Computed values

GGA-PBE predicts that GaAlAsBi (Pmm2) (-1% uniaxial strain along [001]) has a calculated energy band gap of 0.00 eV. SevenNet-0 (machine-learned potential) gives Mg2Co3Fe3C2 (P4mm) (-0.5% uniaxial strain along [110]) a volume per atom of 10.9 Å^3/atom. PBE+D3(BJ) predicts that PbMg2N2 (P-3m1) has a volume per atom of 14.4 Å^3/atom. Experimentally, SnS (Pnma) has a volume of 24.54 Å³/atom (diffraction). MACE-MPA-0+D3(BJ) (machine-learned potential) predicts that β-stannous sulfide (Cmcm) has a volume per atom of 23.7 Å^3/atom. GGA-PBEsol predicts that anhydrous magnesium chloride (P42/mnm) has a reciprocal of the direction-averaged inverse hole effective mass of 1.450 m_0. r2SCAN+rVV10 gives AlB3N3As (P3m1) (at 1 GPa) a density of states within about 0.2 eV of the Fermi energy of 0.198 states/eV per atom. MEAM (force field) predicts that rock-salt NbC (Fm-3m) (-4.5% biaxial strain in the (111) plane) has a strain energy per atom of 97.82 meV per atom and a mean in-plane stress (negative in compression) of -30.05 GPa. Measurements on unstrained BaTiO3 (Pm-3m) find a volume of 12.86 Å³/atom (diffraction). r²SCAN gives cubic barium titanium oxide (-1.2% biaxial strain in the (001) plane) a volume per atom of 12.6 Å^3/atom. PET-OMAD-S (machine-learned potential) gives ZnMg3O4 (Pm-3m) a volume per atom of 9.5 Å^3/atom. PET-MAD-S 1.6+D3(BJ) (machine-learned potential) gives Be3CS (P3m1) (-1.2% biaxial strain in the (0001) plane) (remark: doubtful: it relaxed to a cell whose proportions differ from the given one's by over 8%) a volume per atom of 11.0 Å^3/atom. GFN1-xTB (tight binding) predicts that CaF2-type cobalt disilicide (+1.6% biaxial strain in the (001) plane) has a strain energy per atom of 3.595 meV per atom and a mean in-plane stress (negative in compression) of 2.594 GPa. GGA-PBEsol gives a nanosheet of Ge2MoCrS6 (remark: not the ground state) a magnetic moment of 0.49 μB per atom. GGA-PBE predicts that LuScTa2O8 (P2) (+1.6% biaxial strain in the (001) plane) has a cell length a of 4.998 Å, a unit cell dimension b of 5.868 Å, a length of lattice vector c of 5.133 Å, a theoretical density of 7.833 g/cm^3, a nearest-neighbor distance averaged over all atoms of 1.980 Å and a minimum distance from O to its nearest neighbors of 1.908 Å. GW (G0W0 from PBE) gives cubic SrF2 (Fm-3m) (+1% biaxial strain in the (110) plane) a calculated energy band gap of 10.10 eV. DFT-LDA predicts that AlInN2 (P3m1) has a C33 of 330.4 GPa and a C44 of 62.27 GPa. GGA-PBE predicts that BaTi2Sb2S (P4/mmm) has a density of states within about 0.2 eV of the Fermi energy of 0.872 states/eV per atom, a spin polarization near the Fermi level of 24.66 % and a largest atomic spin magnetic moment of 0.524 μ_B. HSE predicts that NaCl-type neodymium monosulfide has a magnetic moment of 1.62 μB per atom. PBE+D3(BJ) predicts that MoTaS4 (Cm) (+0.75% biaxial strain in the (100) plane) has a volume per atom of 18.0 Å^3/atom. GGA-PBEsol predicts that ZnMn2Sr2As3 (I4mm) (remark: not the ground state) has a Fermi-level density of states of 0.598 states/eV per atom, a spin polarization near the Fermi level of -45.39 % and a largest atomic spin magnetic moment of 2.662 μ_B. MACE-MPA-0 (machine-learned potential) gives Al3Ga2InAs6 (Pm) a heat of formation of -0.39 eV/atom. GGA-PBE gives quicksilver (P6/mmm) a density of states within about 0.2 eV of the Fermi energy of 0.146 states/eV per atom and a mean Fermi speed of 9.336 10⁵ m/s. Experimentally, AlN (F-43m) has a highest zone-centre phonon of 646 cm⁻¹ (film, infrared spectroscopic ellipsometry). PBE+D2 predicts that rock-salt aluminium nitride (+1.6% biaxial strain in the (111) plane) (remark: without LO-TO splitting) has a top zone-centre optical mode of 426 cm^-1. GGA-PBE gives BiAuO2 (P3m1) (remark: doubtful: it includes the strain energy of another functional's geometry) a heat of formation of -0.31 eV/atom. PET-OMat-S (machine-learned potential) gives CoZnO2 (P3m1) (remark: not the ground state) an isotropic shear modulus μ (Hill approximation) of 35.32 GPa, a VRH-averaged elastic modulus E of 97.29 GPa, a C11 of 183.3 GPa, a C12 of 118.8 GPa, a C13 of 97.31 GPa and a C33 of 197.0 GPa. PET-MAD-S 1.6 (machine-learned potential) predicts that Pb3Sn (P-4m2) has a bulk modulus K of 34 GPa. In experiments on unstrained ScN (Fm-3m), the band gap is 0.9 eV. B3LYP gives rock-salt scandium(III) nitride (Fm-3m) (-1.5% biaxial strain in the (001) plane) a calculated energy band gap of 1.31 eV. DFT-LDA predicts that PbSrH4 (P-6m2) has a volume per atom of 12.0 Å^3/atom. r²SCAN predicts that Sn6Ge2SSe5Te2 (Pm) has a volume per atom of 28.5 Å^3/atom. GGA-PBE predicts that Nb2TaCN2 (C2/m) (at 8 GPa) has a volume per atom of 10.7 Å^3/atom. GGA-PBEsol gives NbTaLi2O6 (P4/m) (at 6 GPa) a cell length a of 5.290 Å, a length of lattice vector c of 3.883 Å, a theoretical density of 5.863 g/cm^3, a nearest-neighbor distance averaged over all atoms of 2.025 Å, a minimum distance from Nb to its nearest neighbors of 1.941 Å and a first-shell Nb bond distance (max.) of 1.960 Å. TPSS predicts that InTaS2 (P-6m2) has a calculated energy band gap of 0.00 eV. GGA-PBEsol predicts that GaBiO3 (P63/mmc) (at 3 GPa) has a cell length a of 3.558 Å, a theoretical density of 8.226 g/cm^3, a nearest-neighbor distance averaged over all atoms of 2.005 Å and an avg. NN distance at the Bi site (6 neighbors) of 2.346 Å.